Calculated properties

## BaLaBiCl8 (C2), +1% uniaxial strain along [010]
PBEsol results
cell parameter a: 8.575 angstrom
b-axis length: 12.72 angstrom
c-axis lattice parameter: 5.349 angstrom
ρ: 4.498 g/cm3
average nearest-neighbor distance ⟨dNN⟩: 2.864 angstrom
shortest center-to-vertex distance in the La coordination polyhedron: 2.835 angstrom

## ZrHf3Si4 (Pm, monoclinic)
PBE results
cell parameter a: 5.270 angstrom
b-axis length: 3.799 angstrom
c-axis lattice parameter: 6.937 angstrom
ρ: 8.836 g/cm3
average nearest-neighbor distance ⟨dNN⟩: 2.599 angstrom
β (conventional cell): 90.07 °

## GeCSe4 (C2/m)
PBEsol results
cell parameter a: 11.61 angstrom
b-axis length: 6.301 angstrom
ρ: 4.198 g/cm3
average nearest-neighbor distance ⟨dNN⟩: 2.040 angstrom
β (conventional cell): 93.37 °
shortest center-to-vertex distance in the Se coordination polyhedron: 1.828 angstrom

## Cu7In3 (C2, monoclinic), uniaxial [010] strain of -1%
PBE results
cell parameter a: 9.379 angstrom
b-axis length: 4.751 angstrom
c-axis lattice parameter: 7.330 angstrom
ρ: 8.753 g/cm3
average nearest-neighbor distance ⟨dNN⟩: 2.647 angstrom
shortest center-to-vertex distance in the In coordination polyhedron: 2.667 angstrom

## β-Y2Si2O7 (C2/m), -2% biaxial strain in the (100) plane
r2SCAN results
cell parameter a: 6.970 angstrom
b-axis length: 8.814 angstrom
c-axis lattice parameter: 4.641 angstrom
ρ: 4.101 g/cm3
average nearest-neighbor distance ⟨dNN⟩: 1.734 angstrom
shortest center-to-vertex distance in the O coordination polyhedron: 1.615 angstrom
expt.: Y2Si2O7 (C2/m): a = 6.873, b = 8.97, c = 4.718 Å (298 K, on the paper's own axes); unstrained Y2Si2O7 (β, C2/m): density = 4.02 g/cm³ (theoretical (X-ray) density)

## CeFeSi (P4/nmm)
PBEsol results
cell parameter a: 3.993 angstrom
c-axis lattice parameter: 6.568 angstrom
ρ: 7.106 g/cm3
average nearest-neighbor distance ⟨dNN⟩: 2.500 angstrom
expt.: a = 4.062, c = 6.752 Å (tetragonal, X-ray diffraction)

## Nb2O5 (Pmm2), +1% biaxial strain in the (010) plane
PBEsol results
cell parameter a: 3.846 angstrom
b-axis length: 7.268 angstrom
c-axis lattice parameter: 6.246 angstrom
ρ: 5.056 g/cm3
average nearest-neighbor distance ⟨dNN⟩: 1.923 angstrom
shortest center-to-vertex distance in the Nb coordination polyhedron: 1.886 angstrom
expt.: unstrained Nb2O5 (phase not stated): density = 4.47 g/cm³ (theoretical (fully dense))

## PtPd2NiGe4 (Pm, monoclinic), ε_biax = -3% in the (001) plane
PBE results
cell parameter a: 5.521 angstrom
b-axis length: 3.524 angstrom
c-axis lattice parameter: 6.409 angstrom
ρ: 10.08 g/cm3
average nearest-neighbor distance ⟨dNN⟩: 2.452 angstrom
shortest center-to-vertex distance in the Pd coordination polyhedron: 2.424 angstrom

## CuAlO2 (P3m1)
PBEsol results
cell parameter a: 3.048 angstrom
c-axis lattice parameter: 5.438 angstrom
ρ: 4.649 g/cm3
average nearest-neighbor distance ⟨dNN⟩: 1.825 angstrom
expt.: CuAlO2 (rhombohedral, R-3m): density = 5.104 g/cm³ (X-ray)

## NiAs-type MnSe (P63/mmc), -1% uniaxial strain along [1-100]
PBE results
cell parameter a: 3.762 angstrom
c-axis lattice parameter: 6.187 angstrom
ρ: 5.827 g/cm3
average nearest-neighbor distance ⟨dNN⟩: 2.663 angstrom
shortest center-to-vertex distance in the Se coordination polyhedron: 2.663 angstrom
longest Se bond length in the first coordination shell: 2.677 angstrom
expt.: unstrained MnSe (Fm-3m): density = 5.55 g/cm³ (288 K); unstrained MnSe (NiAs type, P63/mmc): a = 3.87, c = 6.3 Å (powder, 4.2 K, neutron diffraction)

## BaSrHf2O6 (Cmmm)
PBE results
cell parameter a: 8.299 angstrom
b-axis length: 8.345 angstrom
c-axis lattice parameter: 4.192 angstrom
ρ: 7.755 g/cm3
average nearest-neighbor distance ⟨dNN⟩: 2.231 angstrom

## TiGeO4 (P-42_1m, tetragonal), ε_biax = -1.5% in the (001) plane
r2SCAN results
cell parameter a: 4.428 angstrom
c-axis lattice parameter: 5.949 angstrom
ρ: 5.253 g/cm3
average nearest-neighbor distance ⟨dNN⟩: 1.895 angstrom
shortest center-to-vertex distance in the Ti coordination polyhedron: 1.931 angstrom
longest Ti bond length in the first coordination shell: 1.962 angstrom

## FeCoTe2, nanosheet
PBEsol results
remark: doubtful
cell parameter a: 3.767 angstrom
average nearest-neighbor distance ⟨dNN⟩: 2.463 angstrom
thickness excluding van der Waals radii: 3.173 angstrom
shortest center-to-vertex distance in the Fe coordination polyhedron: 2.463 angstrom
longest Fe bond length in the first coordination shell: 2.664 angstrom

## La2PbHfO6 (R-3, rhombohedral), at 3 gigapascals
r2SCAN results
cell parameter a: 6.141 angstrom
c-axis lattice parameter: 14.42 angstrom
ρ: 8.036 g/cm3
average nearest-neighbor distance ⟨dNN⟩: 2.171 angstrom
shortest center-to-vertex distance in the O coordination polyhedron: 2.077 angstrom
longest O bond length in the first coordination shell: 2.077 angstrom

## TaWSSe3 (P3m1, trigonal)
PBE+D3(BJ) results
cell parameter a: 3.319 angstrom
c-axis lattice parameter: 12.54 angstrom
ρ: 8.795 g/cm3
average nearest-neighbor distance ⟨dNN⟩: 2.524 angstrom
shortest center-to-vertex distance in the W coordination polyhedron: 2.434 angstrom
longest W bond length in the first coordination shell: 2.552 angstrom

## LaCuCoSn2 (P4/nmm, tetragonal)
PBE results
cell parameter a: 4.533 angstrom
c-axis lattice parameter: 10.28 angstrom